Simulation summary

[r2SCAN] CuAu-ordered CuGaS2 (space group P-4m2): cell volume per atom = 19 Å³ per atom; vs experimental value: CuGaS2 (I-42d): volume 18.75 Å³/atom (diffraction)
[PBE] PtNiTbGe (space group Pna2₁): compression modulus = 127 GPa
[r2SCAN] Cu₂Li₈O₅ (space group I4/m): crystal density = 3.26 g/cm^3, energy relative to competing phases = 24 meV/atom, E_coh per atom = 3.99 eV/atom
[r2SCAN] Nd₂Ba₃O₆ (space group R3̄): crystal density = 5.52 g/cm^3
[HSE06] TlSiI₃ (space group R3c): calculated lowest direct bandgap = 1.40 eV
[r²SCAN+rVV10] HgBa₂O₂I₂ (space group C2/m): crystal density = 6.29 g/cm^3, energy relative to competing phases = -83 meV/atom, E_coh per atom = 4.02 eV/atom
[HSE06] Be₂MgCaSe₄ (space group I4̄): calculated bandgap = 3.4 eV
[r²SCAN+rVV10] Bi₃O₄Br₂ (space group Cmmm): crystal density = 8.54 g/cm^3, energy relative to competing phases = 68 meV/atom, E_coh per atom = 3.63 eV/atom
[PBE] CuSmP₂ (space group I4/mmm) (remark: 4f levels left out): calculated bandgap = 0.0 eV
[rev-vdW-DF2] Rb4IBr3 (space group Im-3m): cell volume per atom = 36 Å³ per atom
[PBE] SnCs₂Te₃ (space group Cmcm): magnetization M = 0.0 μB per atom
[r²SCAN+U] trirutile-type lithium hexafluoromolybdate(IV) (space group P4₂/mnm): formation energy per atom = -3.0 eV/atom